| Formula | Space group | Case | Method | Volume [Å³ per atom] | experiment |
|---|---|---|---|---|---|
| copper cobalt tin selenide (Cu2CoSnSe4) | C2 | - | DFT-PBEsol | 22 | Cu2CoSnSe4 (I-42m): volume 22.72 Å³/atom (diffraction) |
| ordered Si0.5Sn0.5 | I-4m2 | - | DFT-PBE | 22 | - |
| ordered W0.5Mo0.5Si2 | P2 | - | DFT-PBEsol | 13 | - |
| rhombohedral perovskite caesium germanium iodide | - | - | MACE-MPA-0 (machine-learned potential) | 46 | volume 42.79 Å³/atom (293 K, diffraction) |
| Si8GeCSn6 | Cm | - | DFT-PBE | 24 | - |
| ordered PtGe0.25Si0.75 | Pm | - | DFT-PBEsol | 15 | - |
| CoCuAl2 | P4/mmm | -0.75% uniaxial strain along [100] | DFT-PBE | 12 | - |
| ordered Ge0.625Si0.375 | P3m1 | at 2 gigapascals | PET-MAD-S 1.6 (machine-learned potential) | 21 | - |
| W2MoS9 | Cmmm | - | TPSS | 28 | - |
| TiV2 | Fd-3m | uniaxially strained by +1.5% along [111] | DFT-r2SCAN | 15 | - |
| InGa2N3 | I-4m2 | - | PET-OMat-S (machine-learned potential) | 13 | - |
| ordered KCl0.5Br0.5 | R-3m | - | DFT-PBEsol | 33 | - |
| Sr2MnGaO5 | Ima2 | - | PBE+U | 14 | volume 13.32 Å³/atom (diffraction) |
| GdCoAgB2 | I-4m2 | - | PET-OMat-S (machine-learned potential) | 13 | - |
| GaAlNP | Cm | -2% (010) biaxial strain | PET-MAD-S 1.6 (machine-learned potential) | 15 | - |
| iron (Fe) | I4/mmm | uniaxially strained by +0.8% along [100] | DFT-r2SCAN | 11 | unstrained Fe (Im-3m): volume 11.76 Å³/atom (298 K, diffraction) |